First-principles data

VASP (PBEsol) predicts that the 3C polytype of SiC containing 10^20.2 Al dopant atoms/cm³ after growth at 1600 °C with anion share 1 has a log10 of the p-type carrier density in 1/cm³ of 20.20, a log10 of the compensating charge concentration in cm⁻³ of 16.26 and a chemical potential excess over saturation of 0.0731 eV.
HSE06 defect energies with mass action gives tantalum-doped MoS₂ containing 10 mol% WS₂, with a dopant concentration of 10^20.59 cm⁻³, after growth in 10^−2 bar of hydrogen at 1100 °C and anion share 0.7 followed by annealing at 500 °C (remark: hydrogen from H2 or its compound with the anion, whichever gives it the lower chemical potential; in holes, at the solubility limit) a log10 of the doping limit in cm⁻³ of 20.78.
RPBE predicts that MnP-type FeAs (1 0 1) has a RPBE ΔE_ads(*H) of -0.22 eV, a RPBE ΔE_ads(*O) of 0.43 eV and a difference in energy of adsorption (H minus O) at the GGA-RPBE level of -0.65 eV.
r²SCAN gives Ra₂Pd₂AuTl (1 1 -2) (#8) a surface energy of 0.5 J m-2.
r2SCAN, with faces that a learned potential relaxed and DFT didn't predicts that Lu₂O₂Te (#164) has a 5 nm particle formation energy from slabs optimized with a machine learning potential rather than DFT of -2.967 eV/atom.
r²SCAN gives CsCl-type FeSi a volumetric mass density of 6.87 g/cc, a cohesive energy of 4.94 eV/atom and a DOS at the Fermi level of 0.129 per eV per atom. When FeSi (P213) is measured, the density is 6.1 g/cm³ (300 K).
GGA-PBEsol gives 10 um 3C-C with 2E15/cm3 doping an energy of formation from the binary constituents of 0.0 meV/atom.
HSE gives AgCuI₂ (#156) a theoretical band gap of 2.2 eV.
r2SCAN+rVV10 gives alpha-SrBr₂ an E_f of -2.4 eV/atom. Measurements on SrBr2 (P4/n) find a formation enthalpy of -717.6 kJ/mol (298 K).
r²SCAN predicts that Ba₃WO₆ (2 1 0) (#225) has an IP of 4.3 eV.
the study of a defect (r2SCAN+rVV10, against HSE06's band edges) predicts that an interstitial H atom (Hᵢ) in MoSeBr (#216) has a mid-gap defect formation energy in the most favourable chemical-potential limit of 2.17 eV and a formation energy of H_i⁺ at the VBM of 1.32 eV.
r2SCAN+rVV10 predicts that InPS₄ (0 0 1) (#82) has a surface energy of 0.6 J m-2.
GGA-PBE gives HO–Si–CH2–Si–Cl dimers at +1.5% strain a combined strain and steric hindrance energy of 0.40 eV per dimer and an E_ion of 4.85 eV.
Our DFT code (r2SCAN) gives silicon alloyed with 45% germanium and grown at 600 °C with 10^19.5 aluminum atoms per cubic centimeter a log10 of the p-type carrier density in 1/cm³ of 19.50, an acceptor ionization energy of 0.0216 eV, a log₁₀ solid solubility (cm⁻³) of 19.72 and a chemical potential excess over saturation of -0.0734 eV.
r2SCAN+rVV10 predicts that ScInF₆ (#13) has a volumetric mass density of 4.07 g/cc, a formation energy ΔEcp relative to the most competing phases of 7 meV/atom and a cohesive energy of 5.08 eV/atom.
HSE06 defect energies in mass action predicts that WSe2, doped with 10^20.7 cm⁻³ Nb, grown at 1100 °C with anion share 0.5 and 10^−4 bar of hydrogen, annealed at 675 °C has a log10 of the p-type carrier density in 1/cm³ of 20.70, a log₁₀ solid solubility (cm⁻³) of 21.03 and a chemical potential excess over saturation of -0.228 eV.
r2SCAN+rVV10 gives HfPtPb (Cmcm) a net magnetization of 0.0 Bohr magnetons per atom.
r²SCAN gives YAcUO₆ (#156) a V/N of 14 Å³/atom.
HSE (33% exact exchange) with PBEsol spin-orbit shift predicts that GaSb grown in a hydrogen ambient (10^−1 bar, 700 °C, anion share 0.7) with Zn at a doping level of 10^20.01 cm⁻³ and given a post-growth anneal at 400 °C has an acceptor ionization energy of 0.0106 eV.
HSE predicts that AsPSe₃ (#14) has a theoretical lowest direct bandgap of 2.52 eV.
r²SCAN gives BePtF6 (R-3) a theoretical band gap of 2.8 eV.
r2SCAN+rVV10 predicts that CsTh2N3 (P-3m1) has a V/N of 20 Å³/atom.
VASP (PBEsol) predicts that GaP doped with beryllium to a concentration of 6×10¹⁵ cm⁻³ at a strain of +0.6% has an Eb of 43.0 meV, an rms radius r_rms of 2.59 nm and a carrier freeze-out temperature of 101 K.
r²SCAN predicts that Al2O3: α-Al2O3 with 1 C and 1 N added, and 1 Al and 2 O removed, structure ac2a6a has an energy relative to the initial configuration of -1.97 eV.
r²SCAN gives La₃CuBeS₆ (10-11) (#173) a surface energy of 0.5 J m-2.
VASP (PBEsol) gives Si with 9×10¹⁴ cm⁻³ As at +0.36% strain an Eb of 33.5 meV, an rms radius r_rms of 3.34 nm and a carrier freeze-out temperature of 60.2 K.
GGA-PBE predicts that Rb₂Pt₂Sn (0 0 1) (#71) has a WF of 1.4 eV.
HSE (25% exact exchange in Si, 33% in Ge) defect energies with mass action gives germanium alloyed with 25% silicon and grown at 900 °C with 10^19.45 gallium atoms per cubic centimeter a log10 of the p-type carrier density in 1/cm³ of 19.45 and a chemical potential excess over saturation of -0.605 eV.
GGA-PBEsol gives Na2ZrF6 (Pmn21) a net magnetization of 0.0 Bohr magnetons per atom.
r2SCAN+rVV10 gives BaInGeH (R-3m) a V/N of 25 Å³/atom.
GGA-PBE predicts that Heusler LaAg₂In (3 3 1) has a surface energy of 0.9 J m-2.
r²SCAN gives LaMg2Ni (Cmcm) a V/N of 22 Å³/atom. In the lab, it shows a volume of 22.75 Å³/atom (diffraction).